DFT results

Calculations on Fe₂Sr₄O₇ (space group No. 12) with r2SCAN+U yield an energy of the lowest non-ferromagnetic order relative to the ferromagnetic state of -235 meV per magnetic atom. Calculations on scheelite-type HfSiO4 (space group I41/a) with r2SCAN yield an atomic volume of 9.7 A^3/atom. In experiments on HfSiO4 (I41/amd), the volume is 10.73 Å³/atom (diffraction). With PBE, we obtain for InRh₂Zr₂ (space group No. 127) a net magnetization of 0.00 μ_B/atom. Calculations on LuCs₂Cl₅ (space group No. 70) with PBE yield an atomic volume of 43.9 A^3/atom. Calculations on PtHfSi (space group No. 129) with r2SCAN yield a net magnetization of 0.00 μ_B/atom. With r2SCAN+rVV10, we obtain for Th₂CaI₆ (space group No. 12) a computed band gap E_g of 0.46 eV. With PBE, we obtain for LiRbTe (space group No. 129) a crystallographic density D_x of 3.69 g/cm3, an energy relative to competing phases of -40 meV atom⁻¹ and a crystal binding energy relative to isolated atoms of 2.67 eV/atom. Calculations on GaV₃N (space group No. 107) with r2SCAN yield a formation energy of -0.58 eV/atom. Calculations on GaNiNb (space group No. 216) with r2SCAN yield a formation energy of -0.44 eV/atom. Calculations on Pr₂Si (space group No. 166) with r2SCAN yield an atomic volume of 33.7 A^3/atom. With r2SCAN, we obtain for BeScSiP (space group No. 129) an atomic volume of 14.6 A^3/atom. With PBE, we obtain for SnCuCa (space group No. 62) a net magnetization of 0.00 μ_B/atom. With r2SCAN+U, we obtain for CrMnNaO₄ (space group No. 62) a formation energy of -2.12 eV/atom. With r2SCAN, we obtain for Hg₂B₂O₅ (space group No. 2) an atomic volume of 13.6 A^3/atom. With r2SCAN, we obtain for CoLi₄N₂ (space group No. 25) an atomic volume of 11.9 A^3/atom. With r2SCAN+U, we obtain for ThNiO₃ (space group No. 221) a computed band gap E_g of 1.32 eV. Calculations on MoWBa₂O₆ (space group No. 139) with r2SCAN+U (remark: the magnetic order is undecided) yield a net magnetization of 0.00 μ_B/atom. Calculations on KLiN₂O₆ (space group No. 148) with r2SCAN+rVV10 yield a crystallographic density D_x of 2.33 g/cm3, an energy relative to competing phases of 21 meV atom⁻¹ and a crystal binding energy relative to isolated atoms of 4.00 eV/atom. With r2SCAN, we obtain for MnCuF₅ (space group No. 15) a maximum local moment m_max of 3.20 μB, a magnetisation μ_0M of 0.38 T and an energy of the lowest non-ferromagnetic order relative to the ferromagnetic state of -46 meV per magnetic atom. With HSE06, we obtain for MgZrF6 (space group P42/mcm) a computed minimum vertical gap between the valence and conduction bands of 8.55 eV. With PBE, we obtain for Rh₄TmB₄ (space group No. 137) a bulk modulus B of 234 GPa. Calculations on AuAgCs₂Cl₆ (space group No. 12) with r2SCAN+rVV10 yield a formation energy of -1.31 eV/atom. With r2SCAN+rVV10, we obtain for Hg₂Cu₃S₂Cl₃ (space group No. 12) a crystallographic density D_x of 5.99 g/cm3, an energy relative to competing phases of 22 meV atom⁻¹ and a crystal binding energy relative to isolated atoms of 2.92 eV/atom. With HSE06, we obtain for RuCeTe (space group No. 216) a computed minimum vertical gap between the valence and conduction bands of 0.92 eV.